How well do first-principles methods describe Ca2VN3 (C2/c)?

Volume. Calculations give 13.68 Å³/atom with PET-OMAD-S (machine-learned potential), 13.82 Å³/atom with r²SCAN+rVV10, 14.26 Å³/atom with CHGNet 0.3.0 (machine-learned potential), 13.97 Å³/atom with r2SCAN meta-GGA, 14.18 Å³/atom with MACE-MPA-0 (machine-learned potential) and 13.69 Å³/atom with GGA-PBEsol. In the lab it is 14.09 Å³/atom (293 K, diffraction).